DFT results

At the SevenNet-l3i5 (machine-learned potential) level, CoCu5 (space group P2/m) (remark: without LO-TO splitting) shows an ω_max(Γ) of 290 1/cm.
At the PET-OMAD-S (machine-learned potential) level, Li2AgP (space group Cmcm, orthorhombic) (remark: without LO-TO splitting) shows an ω_max(Γ) of 415 1/cm.
At the SevenNet-l3i5 (machine-learned potential) level, HfZrSn2O8 (space group Pm) (remark: without LO-TO splitting) shows an ω_max(Γ) of 657 1/cm.
According to PET-MAD-S 1.6 (machine-learned potential), MgIr2Al2 (space group Pmmn, orthorhombic) (remark: without LO-TO splitting) has an ω_max(Γ) of 360 1/cm.
At the DFT-r2SCAN level, Ti5In3 (space group Cmmm) (remark: without LO-TO splitting) shows an ω_max(Γ) of 265 1/cm.
At the DFT-PBEsol level, BaMgTe2 (space group P4/mmm, tetragonal) (remark: without LO-TO splitting) shows an ω_max(Γ) of 152 1/cm.
According to DFT-PBEsol, NpS (space group Fm-3m, cubic) (+2.4% equibiaxial strain in (001)) (remark: without LO-TO splitting) has an ω_max(Γ) of 313 1/cm.
At the DFT-PBEsol level, PbZn4SSe4 (space group I-4m2, tetragonal) (remark: without LO-TO splitting) shows an ω_max(Γ) of 288 1/cm.
At the PET-MAD-S 1.6 (machine-learned potential) level, CsGeI2Br (space group Pmmm, orthorhombic) (remark: without LO-TO splitting) shows an ω_max(Γ) of 128 1/cm.
According to MACE-MPA-0 (machine-learned potential), CrC (space group Fm-3m, cubic) (-3% equibiaxial strain in (001)) (remark: without LO-TO splitting) has an ω_max(Γ) of 413 1/cm.
At the HISS level, EuMgAl3 (space group I-4m2, tetragonal) (remark: without LO-TO splitting) shows an ω_max(Γ) of 376 1/cm.
According to DFT-PBEsol, LaHgGa2Al4 (space group P4/mmm) (remark: without LO-TO splitting) has an ω_max(Γ) of 309 1/cm.
According to DFT-PBEsol, CrRh12Zn3 (space group P4/mmm) (remark: without LO-TO splitting) has an ω_max(Γ) of 243 1/cm.
At the SevenNet-0 (machine-learned potential) level, MgZnSe2 (space group P4/mmm, tetragonal) (remark: without LO-TO splitting) shows an ω_max(Γ) of 205 1/cm.
According to SevenNet-0 (machine-learned potential), CdZn3S2Te2 (space group R3m, rhombohedral) (remark: without LO-TO splitting) has an ω_max(Γ) of 284 1/cm.
According to PET-OMAD-S (machine-learned potential), Cu2HfP2 (space group P-3m1) (-1.5% biaxial strain in the (0001) plane, other dimensions held) (remark: without LO-TO splitting) has an ω_max(Γ) of 387 1/cm.
As measured, Y3Fe5O12 (Ia-3d) has a highest zone-centre phonon of 739 cm⁻¹ (single crystal, polarised Raman scattering). At the DFT-r2SCAN level, Y3Fe5O12 (space group Ia-3d) (remark: without LO-TO splitting) shows an ω_max(Γ) of 730 1/cm.
According to DFT-PBEsol, Y2MnZrS6 (space group R3, rhombohedral) (remark: without LO-TO splitting) has an ω_max(Γ) of 341 1/cm.
According to PET-MAD-S 1.6 (machine-learned potential), Sc2S2Te (space group Immm, orthorhombic) (remark: without LO-TO splitting) has an ω_max(Γ) of 318 1/cm.
At the PET-OMAD-S (machine-learned potential) level, YPd4Cu2Ga (space group R-3m, rhombohedral) (remark: without LO-TO splitting) shows an ω_max(Γ) of 253 1/cm.
At the PET-OMat-S (machine-learned potential) level, Cs2NiIClBr2 (space group Pm) (remark: without LO-TO splitting) shows an ω_max(Γ) of 315 1/cm.
At the BLYP level, MnAg3 (space group Pm-3m) (remark: not the ground state; without LO-TO splitting) shows an ω_max(Γ) of 164 1/cm.
According to DFT (LDA), Fe2Ir2Co2GaSi (space group P-4m2, tetragonal) (remark: without LO-TO splitting) has an ω_max(Γ) of 334 1/cm.
At the DFT-PBEsol level, ScPd2Co (space group P4/mmm) (remark: without LO-TO splitting) shows an ω_max(Γ) of 251 1/cm.
According to PET-OMAD-S+D3(BJ) (machine-learned potential), C6H10BrNPbS2 (space group P-1, triclinic) (remark: without LO-TO splitting) has an ω_max(Γ) of 3018 1/cm.
At the SevenNet-0 (machine-learned potential) level, In6AlAs2Bi5 (space group Cm, monoclinic) (remark: without LO-TO splitting) shows an ω_max(Γ) of 269 1/cm.
Experimentally, CBrN (Pmmn) has a highest zone-centre phonon of 2190 cm⁻¹ (polycrystal, 78 K, Raman). According to SevenNet-0+D3(BJ) (machine-learned potential), CBrN (space group R3m, rhombohedral) (remark: without LO-TO splitting) has an ω_max(Γ) of 2259 1/cm.
At the PET-OMat-S (machine-learned potential) level, Pt2CoNiAl4 (space group P4mm, tetragonal) (remark: without LO-TO splitting) shows an ω_max(Γ) of 356 1/cm.
According to rVV10, C14H26PdO6 (space group P-1, triclinic) (remark: without LO-TO splitting) has an ω_max(Γ) of 3435 1/cm.
At the SevenNet-l3i5 (machine-learned potential) level, Hg7Se6Te (space group R3m, rhombohedral) (remark: without LO-TO splitting) shows an ω_max(Γ) of 165 1/cm.
At the SevenNet-0 (machine-learned potential) level, Mo3Ni2AgAl15 (space group Cm, monoclinic) (remark: without LO-TO splitting) shows an ω_max(Γ) of 380 1/cm.
At the DFT-PBEsol level, NpPt2 (space group Fd-3m, cubic) (remark: without LO-TO splitting) shows an ω_max(Γ) of 241 1/cm.